Compound; Space group; Case; Functional; Remark; Result; observed
tungsten molybdenum vanadium sulfide WMo₂VS₈; Pmm2; (001) plane strained biaxially by +1.5%; PBE+D3(BJ); -; "longest V bond length in the first coordination shell 2.351 Å; out-of-plane strain normal to (001) -0.416 %"; -
TaPF; P3m1; -; DFT-PBEsol; -; "density of electronic states g(E) within roughly 0.2 eV on either side of the Fermi level 0.645 states/eV per atom; mean Fermi velocity ⟨v_F⟩ 3.757 10⁵ m/s"; -
indium gallium selenide InGaSe₂; R3m; -; PBEsol+D3(BJ); -; ΔE_f -0.48 eV per atom; -
GePb₃C₃Sn; Pm; -; DFT-PBE; doubtful: it includes the strain energy of another functional's geometry; ΔE_f 1.14 eV per atom; -
zinc-blende CdTe; -; -; GW (G₀W₀@PBE); -; calculated E_gap 1.27 eV; band gap = 1.45 eV (cubic)
WHf3O8; Cmmm; on the lattice of WTi3O8; DFT-PBE; -; "mean NN distance 1.958 Å; average of the 6 shortest interatomic distances from the Hf site 2.012 Å"; -
matlockite PbFCl; -; -; DFT-r2SCAN; -; electron effective mass m* 0.44 m_0; -
rock-salt MgS; Fm-3m; -; DFT-PBEsol; -; calculated min. direct gap 3.706 eV; -
In4NPAs2; Pm; -; PET-OMAD-S (machine-learned potential); -; volume per atom 23.9 Å3/atom; -
tungsten molybdenum silicide W₂MoSi₆; C2/m; (001) plane strained biaxially by +1.5%; PET-MAD-S 1.6 (machine-learned potential); -; volume per atom 13.6 Å3/atom; -
CuAu-ordered Ga₂PAs; P4̄m2; -; GW (G₀W₀@LDA); -; calculated min. direct gap 1.604 eV; GaP0.5As0.5 (alloy, F-43m): smallest direct gap = 2.04 eV (polycrystal, 1e+17 carriers per cm³, 300 K, electroreflectance)
Hf4CN3; Cmmm; -; DFT-PBEsol; -; ΔE_f -1.79 eV per atom; -
tungsten titanium rhenium sulfide WTi₂ReS₈; P6̄m2; -; vdW-DF-C09; -; maximum atom-resolved spin moment 0.315 Bohr magnetons; -
HfSiO₄; P2; -; DFT-PBE; -; calculated min. direct gap 4.806 eV; -
CaGe₃Se₂S₂; P4/mmm; -; PET-MAD-S 1.6 (machine-learned potential); -; "Hill-averaged shear modulus G_H 37.92 GPa; polycrystalline Young's modulus (Hill) 94.80 GPa; elastic constant C11 158.0 GPa; elastic constant C12 15.96 GPa; elastic constant C13 14.90 GPa; elastic constant C33 161.2 GPa"; -
altaite (PbTe); -; -; CHGNet 0.3.0 (machine-learned potential); -; volume per atom 35.5 Å3/atom; volume = 33.61 Å³/atom (298 K, diffraction)
Na3HfF8; Cmcm; -1.5% biaxial strain in the (010) plane; PET-OMAD-S (machine-learned potential); -; "strain energy per atom 1.646 meV/atom; avg. in-plane stress (+ = tension) -1.165 GPa"; -
Zn₂YLaCs₂Te₆; C2/m; +2% strain applied along the [001] axis; DFT-PBE; -; "longest Zn bond length in the first coordination shell 2.786 Å; strain averaged over the two transverse directions -0.343 %"; -
Ge₉Si₇; Pm; (100) plane strained biaxially by +1.2%; AM05; doubtful: the gap is so narrow that the bands may be crossed or inverted; calculated E_gap 0.11 eV; -
MgCo3O4; P2/m; -1.2% uniaxial strain along [010]; DFT-PBEsol; -; "density of electronic states g(E) within roughly 0.4 eV on either side of the Fermi level 0.705 states/eV per atom; maximum atom-resolved spin moment 2.350 Bohr magnetons; strain energy per atom 0.760 meV/atom; uniaxial tensile stress (negative in compression) -2.501 GPa"; -
tetragonal InLiO₂; -; +3.6% (100) biaxial strain, out-of-plane dimension fixed; DFT-PBEsol; -; avg. in-plane stress (+ = tension) 6.795 GPa; -
ZrSi2C3; I-4m2; -; DFT-PBE; -; calculated E_gap 0.29 eV; -
HfSi₄C₅; P3m1; -; GFN1-xTB (tight binding); doubtful; directional harmonic mean hole mass ⟨1/m_h*⟩⁻¹ 2.248 m_0; -
magnesium lead oxide MgPbO₂; P4/nmm; -0.8% strain applied along the [001] axis; PET-OMAD-S (machine-learned potential); -; volume per atom 17.7 Å3/atom; -
Mo₂TaS₅Se; -; 2D sheet; optB88-vdW; -; calculated E_gap 0.00 eV; -
zinc-blende GaSb; F-43m; -4.5% biaxial strain in the (111) plane; RPBE; without LO-TO splitting; highest phonon wavenumber at q = 0 (without LO–TO splitting) 228 cm^-1; unstrained GaSb (zinc blende, F-43m): highest zone-centre phonon = 225.6 cm⁻¹ (Raman scattering)
vanadium boride V₂B₃; Cmcm; -; DFT-PBE; -; volume per atom 8.3 Å3/atom; volume = 8.41 Å³/atom (diffraction)
Ge₃Si₃N₈; R3̄m; -; SevenNet-0 (machine-learned potential); -; frequency of the lowest Γ-point optical mode (negative values denote imaginary frequencies) 202.9 cm^-1; -
ScInAl2O6; R3; -; SevenNet-l3i5 (machine-learned potential); -; ΔE_f -2.73 eV per atom; -
yttrium nickel germanide YNiGe₃; Cmmm; -; DFT-PBE; -; "lattice constant a 4.096 Å; unit-cell parameter b 21.70 Å; c-axis lattice parameter 4.105 Å"; a = 4.06, b = 21.529, c = 4.063 Å (SmNiGe3-type orthorhombic, powder XRD, on the paper's own axes)
B2NAs; P-4m2; +1% biaxial strain in the (110) plane; DFT (LDA); -; volume per atom 9.4 Å3/atom; -
lead hafnium titanium oxide Pb₂HfTiO₆; Fm3̄m; -; SevenNet-l3i5 (machine-learned potential); -; bulk elastic modulus 168 GPa; -